{"compound": "SnSi3O8", "space_group": "C2/m", "system": "uniaxial [010] strain of -1%", "method": "HSE06@PBE", "calculated smallest direct gap [eV]": 5.480}
{"compound": "BaCu2SnSe4 (CBTSe)", "space_group": "Ama2", "system": "-3% biaxial strain parallel to (001)", "method": "HSEsol", "calculated smallest direct gap [eV]": 1.330, "experimental value": "unstrained BaCu2SnSe4 (Ama2): band gap 1.72 eV (powder)"}
{"compound": "Al3GaP4", "space_group": "P-43m", "system": "+1.6% biaxial strain parallel to (111)", "method": "GW (G0W0 from PBEsol)", "calculated smallest direct gap [eV]": 2.099}
{"compound": "ScGaAlN3", "space_group": "I4mm", "system": "uniaxial [110] strain of -3%", "method": "DFT (PBE)", "calculated smallest direct gap [eV]": 0.791}
{"compound": "cubic perovskite lead metagermanate", "system": "uniaxial [001] strain of +1%", "method": "hybrid DFT (HSE06)", "calculated smallest direct gap [eV]": 2.882}
{"compound": "wurtzite aluminum nitride", "space_group": "P63mc", "method": "DFT (PBE)", "calculated smallest direct gap [eV]": 4.174, "experimental value": "band gap 6.2 eV (wurtzite, 300 K, direct)"}
{"compound": "Ga2Al2SbAs3", "space_group": "Amm2", "system": "uniaxial [010] strain of -0.75%", "method": "DFT (PBEsol)", "calculated smallest direct gap [eV]": 0.324}
{"compound": "ZrS2", "system": "sheet, +4.8% uniaxial strain in its plane, at right angles to a shortest lattice vector", "method": "HSE06@PBE", "calculated smallest direct gap [eV]": 2.517}
{"compound": "ZrHfO4", "space_group": "P-4m2", "system": "(001)-plane biaxial strain: +2%, cell clamped out of plane", "method": "SCAN", "calculated smallest direct gap [eV]": 4.547}
{"compound": "marshite (copper(I) iodide)", "method": "RPBE+U", "calculated smallest direct gap [eV]": 1.759, "experimental value": "band gap 2.95 eV (298 K)"}
{"compound": "ZnI2O6", "space_group": "P21", "system": "+0.75% biaxial strain in the (001) plane", "method": "PBE0@PBE", "calculated smallest direct gap [eV]": 5.638}
{"compound": "WSSe", "space_group": "P-6m2", "method": "DFT (LDA)", "calculated smallest direct gap [eV]": 0.995, "experimental value": "WSSe (alloy, P63/mmc): optical gap 1.77 eV (1 layer, micro-photoluminescence peak)"}